First-principles data

Q: What does PW91 give for 4H-Ge (space group P63/mmc) (under biaxial strain of +2% in the (0001) plane)?
A: The frequency of the lowest Γ-point optical mode (negative values denote imaginary frequencies) is 45.96 1/cm.

Task: estimate the r2SCAN result for a sheet of Sb2SnTe4.
Answer: E_vac − E_VBM 5.0 eV

Q: What does PBE give for hcp Al?
A: The calculated density is 2.692 g/cm3, the average nearest-neighbor distance is 2.838 Å, the cell length a is 2.838 Å, the unit-cell edge length c is 4.772 Å and the average distance from the Al site to its 12 nearest neighbors is 2.866 Å.
In experiments on Al (Fm-3m), the density is 2.7 g/cm³ (cast).

Task: estimate the PBEsol result for a sheet of SeSn (in-plane εxx = εyy = +2%).
Answer: E_vac − E_VBM 4.5 eV

Task: estimate the PBEsol result for Fe2PdNi (space group P3m1) (at 10 GPa).
Answer: DOS near EF (about ±0.2 eV) 0.954 states/eV per atom, mean Fermi speed 2.951 10⁵ m/s and degree of spin polarisation around EF -56.13 %

Task: estimate the AM05 result for NiZr2 (space group I4/mcm) (P = 6 GPa).
Answer: DOS near EF (about ±0.2 eV) 0.967 states/eV per atom

Q: What does LDA give for SSeZn2 (space group Amm2)?
A: The DOS near EF (about ±0.2 eV) is 0.166 states/eV per atom and the mean Fermi speed is 3.458 10⁵ m/s.

Q: What does MACE-MPA-0 (machine-learned potential) give for GePt2Si (space group P21/m)?
A: The frequency of the lowest Γ-point optical mode (negative values denote imaginary frequencies) is 29.92 1/cm.

Task: estimate the PBEsol result for CoRu7 (space group Amm2) (+1% [001] uniaxial strain).
Answer: cell length a 2.667 Å, lattice parameter b 8.383 Å, unit-cell edge length c 9.311 Å, calculated density 12.23 g/cm3, average nearest-neighbor distance 2.583 Å and minimum distance from Ru to its nearest neighbors 2.571 Å

Q: What does PBE give for AlBiO3 (space group I4/mcm)?
A: The directional harmonic mean hole mass ⟨1/mh*⟩⁻¹ is 1.506 m_0.

Task: estimate the PBE result for Ag2Nb2O3Se3 (space group R3) (P = 8 GPa).
Answer: calculated density 6.956 g/cm3, average nearest-neighbor distance 2.231 Å, minimum distance from Nb to its nearest neighbors 1.935 Å, first-shell Nb bond distance (max.) 1.935 Å and relative volume change -10.38 %

Q: What does PBEsol give for wurtzite MgTe (ε_biax = -4.5% in the (0001) plane, all other strains zero)?
A: The frequency of the lowest Γ-point optical mode (negative values denote imaginary frequencies) is 20.58 1/cm, the orientationally averaged electronic relative permittivity εr,∞ is 5.664, the directionally averaged long-wavelength refractive index is 2.380 and the optical anisotropy Δn (ne − no) is 0.027.

Task: estimate the PBE result for Pb2GeSi (space group R3m).
Answer: heat of formation 0.2 eV per atom

Q: What does LDA give for C2PdRb2 (space group P-3m1) (in the unit cell of K2PdC2)?
A: The conduction-band effective mass is 0.43 m_0.

Q: What does PBEsol give for O6Pb2RuZr (space group P4/mmm)?
A: The heat of formation is -1.8 eV per atom.

Task: estimate the HSE06@PBE result for HgS4Zn3 (space group Pm).
Answer: calculated bandgap 2.2 eV

Task: estimate the PBE result for Mg2Se3Sn (space group P-3m1).
Answer: heat of formation -0.9 eV per atom

Task: estimate the r2SCAN result for MgZn3O4 (space group Cm).
Answer: calculated minimum vertical band gap 1.819 eV
Measurements on MgZn3O4 (alloy, P63mc) find a band gap of 3.83 eV (film, optical absorption).

Task: estimate the PBE result for K2Mg2PSb (space group P3m1).
Answer: calculated density 2.171 g/cm3, average nearest-neighbor distance 2.926 Å, cell length a 4.627 Å, unit-cell edge length c 11.53 Å and average distance from the Mg site to its 3 nearest neighbors 2.689 Å

Q: What does rev-vdW-DF2 give for MgS2Sn (space group P4mm)?
A: The volume is 24 A^3/atom.

Task: estimate the PET-MAD-S 1.6 (machine-learned potential) result for PbSc2Te4 (space group I-4m2) (at 3 GPa).
Answer: volume 31 A^3/atom

Q: What does PBE give for Cu2O2Pb (space group C2/c) (under biaxial strain of -2.25% in the (001) plane)?
A: The first-shell Cu bond distance (max.) is 1.876 Å and the strain along the (001) plane normal is 2.159 %.

Task: estimate the r2SCAN result for rutile (O2Ti) (under biaxial strain of -3% in the (100) plane) (remark: without LO-TO splitting).
Answer: maximum zone-center phonon frequency (no LO-TO splitting) 827 1/cm
As measured, unstrained O2Ti (rutile, P42/mnm) has a highest zone-centre phonon of 826 cm⁻¹ (Raman).

Q: What does HSE06@PBE give for AlGaN2 (space group P3m1) (under biaxial strain of +3% in the (0001) plane)?
A: The calculated minimum vertical band gap is 3.407 eV.